AlBNP in Pmm2 by DFT-PBEsol -> density of states within about 0.4 eV of the Fermi energy 0.178 states/eV per atom
TiPtSi<sub>2</sub>(100) surface in Pmn2<sub>1</sub>, No. 31, 7.1-Å-thick slab by WC -> calculated E<sub>g</sub> 0.00 eV
α-quartz SiO2 in P3121, (0001) surface, 9.1 Å film by DFT-PBE -> EA 4.73 eV [measured: SiO2 (amorphous): electron affinity 0.9 eV (298 K)]
RbKNiF6 in F-43m by DFT-PBEsol -> volume per atom 15.6 A^3/atom
ZrNCl (zirconium nitride chloride) in R-3m, No. 166, two-dimensional structure, 2 ML by DFT-HSE06 -> valence band maximum below the vacuum level 7.25 eV
delafossite PdCoO2 in R-3m, (10-10) surface, 5.0 Å film by PW91 (remark: doubtful: it includes the strain energy of another functional's geometry) -> specific surface energy 1.57 J/m2
Zn5S3Se2 in I-4m2, Bi substituting for Zn (next to 4 S), 1 in 25 by PBEsol+D3(BJ) (remark: doubtful: it includes the strain energy of another functional's geometry) -> substitution energy 3.10 eV
YIn<sub>2</sub>N<sub>3</sub>(010) surface in Immm, No. 71, 7.2-Å-thick slab by rev-vdW-DF2 -> valence band maximum below the vacuum level 4.37 eV
lonsdaleite (carbon) in P6<sub>3</sub>/mmc, No. 194, (10-10) slab, film thickness: 8.7 Å, termination: H by vdW-DF -> calculated E<sub>g</sub> 3.06 eV [measured: bulk C (phase not stated): band gap 5.5 eV (293 K, insulating carbon)]
Co2NiSi6 in P-3m1, In substituting for Si (next to 1 Co and 3 Ni), 16.7% In by DFT-r2SCAN -> density of states within about 0.4 eV of the Fermi energy 0.307 states/eV per atom
LaLuY<sub>2</sub>O<sub>6</sub> in Cm, No. 8 by DFT-r2SCAN (remark: doubtful: the cell and its end members may not have kept one structure) -> excess enthalpy over a mechanical mixture of C2/m LaYO<sub>3</sub> and C2/m LuYO<sub>3</sub> 8.273 meV per atom
rock-salt scandium mononitride(001) surface in Fm-3m, No. 225, 9.0-Å-thick slab by LAK -> calculated minimum direct energy gap 0.665 eV [measured: bulk ScN (rock-salt, Fm-3m): smallest direct gap 2.1 eV]
Al2PAs in P3m1, N substituting for P (site 1 of 3), 1 in 12 by DFT-PBEsol -> unit-cell parameter a 3.907 Å, lattice constant c 19.12 Å, doped-site bond distance d<sub>avg</sub>, averaged over the 4 nearest neighbours 2.042 Å, ΔV/V (per-atom volumes) -2.574 %
PbCdTe2 in R-3m, (11-20) surface, 4.4 Å film by DFT-PBEsol -> specific surface energy 0.20 J/m2
Au<sub>3</sub>MgZn<sub>2</sub> in P-3m1, No. 164 by r2SCAN+D4 -> formation energy from the elements -0.37 eV atom⁻¹
4H-germanium carbide, Bi on the Ge site (BiGe) (site 2 of 2), doped at 1 in 16, biaxially strained by -2% in the (0001) plane by DFT-PBEsol -> unit-cell parameter a 3.157 Å, lattice constant c 10.86 Å, doped-site bond distance d<sub>avg</sub>, averaged over the 4 nearest neighbours 2.181 Å, ΔV/V (per-atom volumes) 1.861 %
rock-salt lithium chloride(110) surface in Fm-3m, No. 225, 9.0-Å-thick slab by rSCAN -> EA 1.27 eV
Al<sub>2</sub>InGaP<sub>3</sub>As in Cm, No. 8, Cd on the Al site (CdAl) (next to 2 As and 2 P), sublattice concentration 1/12 by r2SCAN+D3(BJ)-ATM -> calculated largest energy gap near the Fermi level 1.532 eV, calculated gap between the highest occupied and lowest unoccupied levels 0.000 eV
MgSiN<sub>2</sub> (magnesium silicon nitride) in P3m1, No. 156, (11-20) slab, 6.2-Å-thick slab by HSE06@PBE -> calculated minimum direct energy gap 3.181 eV [measured: MgSiN2 (Pna21): smallest direct gap 6.35 eV (film, optical transmittance)]
B3 aluminum arsenide(110) surface, 22.3-Å-thick slab by DFT-HSE06 -> EA 4.09 eV [measured: AlAs (F-43m): electron affinity 3.5 eV (300 K)]
KSbP<sub>2</sub>S<sub>7</sub> in C2, No. 5, neutral S-site vacancy (VS) (site 1 of 4), 33-atom simulation cell by DFT-PBE -> mean outward displacement of first-shell atoms from the defect site -0.430 Å, maximum displacement of a host atom from its unrelaxed position 1.302 Å
CuGaI<sub>4</sub> in C2/m, No. 12 by PET-OMat-S+D3(BJ) (machine-learned potential) -> B<sub>0</sub> 23 GPa
Ga<sub>2</sub>Al<sub>2</sub>N<sub>3</sub>P in P3m1, No. 156 by PBE+D4 -> density of states within about 0.4 eV of the Fermi energy 0.070 states/eV per atom
K2PdCl6 in Fm-3m, O substituting for Cl, 1 in 24 by DFT-r2SCAN -> calculated largest energy gap near the Fermi level 0.959 eV, calculated gap between the highest occupied and lowest unoccupied levels 0.000 eV